Formula  Space group  System  Theory  Remark  Result  measured
orthorhombic TiVO4  Pmc21  -  HSEsol  -  net magnetic moment 0.17 μB per atom  -
rhombohedral ordered Cd0.8Zn0.2Te  R3m  -  r²SCAN  -  volume 33.9 Å³ per atom  -
rock-salt SnSe  Fm-3m  (001) surface, 8.9 Å film  HSE  -  ionization potential 4.17 eV  SnSe (orthorhombic (GeS-type, Pnma)): ionisation energy 4.92 eV ((100) face, XPS secondary cut-off)
2H-tungsten telluride  -  sheet, 3 layers  GGA-PBE  -  ionization potential 4.60 eV  -
3C-gallium(III) phosphide  -  (110) surface plane, 3.8 Å film  PBE+D3  doubtful: it includes the strain energy of another functional's geometry  surface energy 0.77 J/m²  surface energy 1.5 J/m² (single crystal, (110) face, indentation bend fracture)
In3GaSe2S2  P3m1  Zn substituting for Ga, under -3% of biaxial strain in the (0001) plane, 1 in 4  MACE-MPA-0+D3(BJ) (machine-learned potential)  -  substitution energy 0.72 eV  -
CoFe  -  (100) film, about 8 Å thick, with Pt for the outermost Fe  r²SCAN  doubtful  spin polarisation near the Fermi level -65.32 %  -
tetragonal ordered ZnSe0.5S0.5  P-4m2  -  HSEsol  -  theoretical band gap 2.48 eV  -
Pb5Ge3Se8  -  sheet  r²SCAN  -  theoretical band gap 1.46 eV  -
monoclinic Ta2Mo2S5Te3  Cm  -  r²SCAN  doubtful: the average over energy may be far from the value at the Fermi level itself, and can even change the other way  density of states within about 0.4 eV of the Fermi level 0.427 states/eV per atom  -
rhombohedral In2GaAlO6  R3  Cd-for-Al substitution, 1 in 4  PET-OMat-S (machine-learned potential)  -  substitution energy 5.85 eV  -
orthorhombic HfPdSi  Pnma  (010) surface plane, 3.8 Å film  GGA-PBEsol  -  work function 4.56 eV  -
orthorhombic CuAl5  Cmmm  -  GGA-PBEsol  without LO-TO splitting  highest zone-center phonon frequency 329 cm⁻¹  -
beta-digallium triselenide  -  (010) surface plane, 5.8 Å film  GGA-PBEsol  -  ionization potential 5.53 eV  -
orthorhombic C (carbon)  Fmmm  substitutional N impurity, 1 in 48  LDA  doubtful  net spin moment of the cell 0.215 μB; largest spin moment on one atom 0.025 μB  -
trigonal ordered Sc0.5In0.5N  P3m1  neutral vacancy on the In sublattice, under -2% of biaxial strain in the (0001) plane, 36-atom cell, from the pure elements  MACE-MPA-0 (machine-learned potential)  -  formation energy 3.30 eV  -
alpha-tantalum hemicarbide  P-3m1  neutral vacancy on the C sublattice, 27-atom cell, C-rich  optB88-vdW  doubtful: it includes the strain energy of another functional's geometry  formation energy 2.98 eV  -
tetragonal AlPO4 (aluminium phosphate)  I-4  (100) surface plane, 10.1 Å film  HSE06@PBE  -  theoretical band gap 5.75 eV  bulk AlPO4 (phase not stated): optical gap 8.1 eV
Na3S2O  P3  -  r²SCAN  -  energy of mixing from NaO and NaS in the P-62m structure -27.89 meV/atom  -
cubic Cs4SnPb3F12  Im-3m  -  SevenNet-0 (machine-learned potential)  doubtful: the cell and its end members may not have kept one structure  energy of mixing from CsPbF3 and CsSnF3 in the Pm-3m structure -0.808 meV/atom  -
4H-tin(IV) sulfide  -  sheet, 1 layer  LDA  -  electron affinity 5.53 eV  SnS2 (P-3m1): electron affinity 4.16 eV (single crystal, 300 K, slight surface contamination, possible band bending, XPS and IPES)
orthorhombic ordered Hf0.5Ti0.5Si2  Amm2  -  SCAN  -  density of states within about 0.4 eV of the Fermi level 0.245 states/eV per atom  -
ScAlN2  I41/amd  -  GGA-PBEsol  -  lattice constant a 4.351 Å; lattice constant c 8.349 Å; density 4.201 g/cm³; mean distance to the nearest neighbour 2.038 Å; shortest distance between two atoms 1.992 Å  -
monoclinic NbWSi4  C2/m  (100) surface plane, 4.0 Å film  GGA-PBEsol  -  density of states within about 0.2 eV of the Fermi level 0.860 states/eV per atom  -